Computed values

Calculations on C4H10N2O4 [Pccn] (+2% biaxial strain in the (010) plane, other dimensions held) with PET-MAD-S 1.6+D3(BJ) (machine-learned potential) yield an energy difference ΔE with respect to the unstrained lattice of 0.754 meV/atom and a mean in-plane stress σ_∥ (positive = tensile) of 0.705 GPa. Calculations on HfZr3O8 [C222] (on the lattice of HfTi3O8) with LAK yield a computed band gap E_g of 4.9 eV. With PBEsol, we obtain for Nb₂WCo₄Pt [Pmmm, #47] a density of states within about 0.2 eV of the Fermi energy of 0.838 states/eV per atom. With vdW-DF3-opt1, we obtain for IrIn₂ [Fddd, #70] ((001)-plane biaxial strain: +3%) an atomic volume of 20 Å³/atom. Calculations on infinite-layer SrCuO2 [P4/mmm] (+1.5% uniaxial strain along [001], other dimensions held) with r²SCAN yield a density of states within about 0.2 eV of the Fermi energy of 0.173 states/eV per atom, a Fermi velocity averaged over the Fermi surface of 6.934 10⁵ m/s, an energy difference ΔE with respect to the unstrained lattice of 1.608 meV/atom and a σ (uniaxial, tension positive) of 2.602 GPa. With EV93, we obtain for InTe2 [P-3m1] (+0.5% biaxial strain in the (10-10) plane) a density of states within about 0.2 eV of the Fermi energy of 0.609 states/eV per atom and a Fermi velocity averaged over the Fermi surface of 6.807 10⁵ m/s. Calculations on MgCd4Zn3Te8 [P3m1] with PET-MAD-S 1.6 (machine-learned potential) yield a K_0 of 40 GPa. With r²SCAN, we obtain for isoferroplatinum (FePt₃) ((001)-plane biaxial strain: -0.8%) (remark: not the ground state) a magnetic moment per atom of 1.2 μ_B/atom. When unstrained Fe0.25Pt0.75 (alloy, Fm-3m) is measured, the saturation moment per atom is 0.94 μB (4.2 K, magnetization). With HSE06+D3(BJ), we obtain for C24H16 [P21] (remark: doubtful) a harmonic mean of the directional hole effective masses of 3.366 m_0. Calculations on FeNiSb [P6̄2m, #189] with MS-PBEl (remark: not the ground state) yield a density of states within about 0.2 eV of the Fermi energy of 0.623 states/eV per atom, a spin polarisation near the Fermi level of -34.77 % and a largest local spin magnetic moment μ_spin of 2.392 μ_B. With LDA, we obtain for V₂FeCu₅ [P4̄m2, #115] (remark: doubtful: the average over energy may be far from the value at the Fermi level itself, and can even change the other way) a density of states within about 0.2 eV of the Fermi energy of 0.862 states/eV per atom. Calculations on Y4Hf2As5P [Cm] (-2.4% uniaxial strain along [010]) with PBEsol yield a computed band gap E_g of 0.0 eV.